First-principles data

Formula; Symmetry; System; experiment; Functional; Remark; Result
C3 Hf1 N3 Nb3 Ti2; Cm, #8; -; -; MACE-MPA-0 (machine-learned potential); -; "polycrystalline shear modulus in the Voigt-Reuss-Hill approximation 150.6 GPa; Young's modulus (Voigt–Reuss–Hill average) 380.4 GPa; maximum zone-centre vibrational frequency of the computational cell 654.7 cm-1"
Mo1 N1 Ti1(100); I-4m2, #119; film thickness 8.5 Å; -; GGA-PBE; -; γ_surf 1.78 J m⁻²
nickel trialuminide; Cmmm, #65; Si replacing Al (Si(Al)) (next to 10 Al and 2 Ni), on 1 of 24 sublattice sites; -; GGA-PBEsol; -; substitutional energy 0.02 eV
sinoite (disilicon dinitride oxide); -; (010) surface, film thickness 8.2 Å; -; HSE06@PBE; -; calculated E_g 4.50 eV
Mo1 S1 Se1; P-3m1, #164; two-dimensional crystal, layer count 2; -; PBE+D3(BJ); -; electron affinity χ 4.59 eV
yttrium mononitride; P6_3/mmc, #194; neutral Y vacancy (V(Y)), 48-atom cell, N-rich growth conditions; -; r²SCAN+D3(BJ)-ATM; -; E_form 6.04 eV
zinc-blende tantalum monocarbide(110); -; film thickness 13.6 Å; TaC (Fm-3m): work function = 3.7 eV (approximate, in vacuum); r²SCAN; -; work function Φ 4.09 eV
MgZn4S5; -; (11-20) film, about 8 Å thick (on the ordered crystal's own axes); -; revPBE; -; E_vac − E_VBM 6.15 eV
GaAl3InSb5; Cm; -; -; PET-OMAD-S (machine-learned potential); -; "longitudinal sound speed in the polycrystalline material 4.146 km/s; isotropic aggregate V_S 2.310 km/s; θ_D from the mean sound velocity 246.5 K"
Al1 As3 Ga2; P3m1, #156; -; -; r²SCAN; -; formation energy per atom -0.51 eV atom⁻¹
Ga1 Sb1 Se2 Te1; R3m, #160; two-dimensional crystal, layer count 2; -; DFT-LDA; -; density of states at the Fermi energy 0.168 states/eV per atom
ordered WS1.5Se0.5; -; two-dimensional crystal; -; revPBE; -; "calculated widest gap in the density of states around E_F 1.893 eV; calculated energy gap between occupied and unoccupied states 1.893 eV"
ordered Sn1.5GeSi0.5N4; Pm, #6; vanadium replacing Sn (site 1 of 3), doped with 16.7% vanadium; -; r²SCAN+rVV10; -; "total spin moment m_s of the cell 1 μB; maximum local spin moment 0.953 μB"
Al1 Ga4 In1 N6; P3, #143; -; -; r²SCAN; -; m_e* 0.19 mₑ
ordered In0.4Ga0.6N; R3m, #160; -; In0.4Ga0.6N (alloy, P63mc): band gap = 2.05 eV (film, optical transmission); r²SCAN; -; "calculated widest gap in the density of states around E_F 0.524 eV; calculated energy gap between occupied and unoccupied states 0.524 eV"
Ge3Si5; P3m1; P substituting for Si (site 1 of 5), under -3% of biaxial strain in the (0001) plane, 1 in 20; -; GGA-PBE; -; calculated energy gap between occupied and unoccupied states 0.000 eV
niobium dioxide; I4_1/a, #88; Sb replacing Nb (Sb(Nb)), on 1 of 8 sublattice sites; NbO2 (distorted rutile (tetragonal), I41/a): band gap = 0.76 eV (film, 300 K, spectroscopic ellipsometry and absorption spectroscopy); GGA-PBE; -; "calculated widest gap in the density of states around E_F 0.348 eV; calculated energy gap between occupied and unoccupied states 0.000 eV"
ordered ZnS0.5Se0.5(11-20); P3m1, #156; film thickness 9.9 Å; -; GGA-PBE; -; "mean NN distance 2.357 Å; height difference between the highest and lowest nuclei in the film 8.498 Å; separation of the closest pair of atoms 2.259 Å"
Ga7 P4 Sb3; R3, #146; -; -; GGA-PBE; -; m_e* 0.04 mₑ
SiC; P63/mmc; (10-10) surface, 4.9 Å film; -; GGA-PBEsol; -; "mean NN distance 1.966 Å; height difference between the highest and lowest nuclei in the film 3.860 Å; separation of the closest pair of atoms 1.953 Å"
Ca1 Mg1 O2(10-10); R-3m, #166; film thickness 5.5 Å; -; HSE06@PBE; -; electron affinity χ 2.04 eV
Ti4Co7Ge6; Im-3m; neutral Co-on-Ti antisite, 34-atom cell; -; DFT-LDA; -; "average outward movement of the atoms coordinating the defect site -0.057 Å; maximum host-atom displacement 0.113 Å"
ordered PtPdGe0.5Sn0.5; Pmmm, #47; In replacing Pd (In(Pd)), doped with 12.5% indium; -; GGA-PBEsol; -; electronic density of states near the Fermi level (within about 0.4 eV) 0.309 states/eV per atom
WMoTe4; P21/m; -; -; r²SCAN+D3(BJ); -; electronic density of states near the Fermi level (within about 0.4 eV) 0.289 states/eV per atom
Cl6 Tl2 W1(110); Fm-3m, #225; film thickness 7.1 Å; -; GGA-PBE; -; "mean NN distance 2.577 Å; height difference between the highest and lowest nuclei in the film 6.659 Å; separation of the closest pair of atoms 2.357 Å"
Li4CdP2; R-3m; (11-20) surface, 4.4 Å film; -; BLYP; -; electron affinity χ 1.94 eV
α-silver difluoride; Pbca, #61; two-dimensional crystal, layer count 2; -; PBE+D3(BJ); doubtful; vertical distance between the top and bottom atoms 4.504 Å
Pt1 S1 Se1; P3m1, #156; two-dimensional crystal, 1 layer thick; -; rev-vdW-DF2; -; formation energy per atom -0.32 eV atom⁻¹
1T'-molybdenum ditelluride; -; -; formation enthalpy = -84 kJ/mol (powder, 298.15 K, quoted from O'Hare and Hope); PET-MAD-S 1.6 (machine-learned potential); doubtful: it includes the strain energy of another functional's geometry; formation energy per atom -0.27 eV atom⁻¹
beta-mercuric sulfide(110); F-43m, #216; film thickness 18.7 Å; -; GGA-PBE; -; electron affinity χ 5.37 eV
α-lithia(111); -; film thickness 21.4 Å; -; GLLB-SC; -; calculated minimum direct band gap 7.776 eV
C6 Ge5 Si1; P31m, #157; -; -; GFN1-xTB (tight binding); -; "longitudinal sound speed in the polycrystalline material 7.564 km/s; isotropic aggregate V_S 4.428 km/s; θ_D from the mean sound velocity 627.2 K"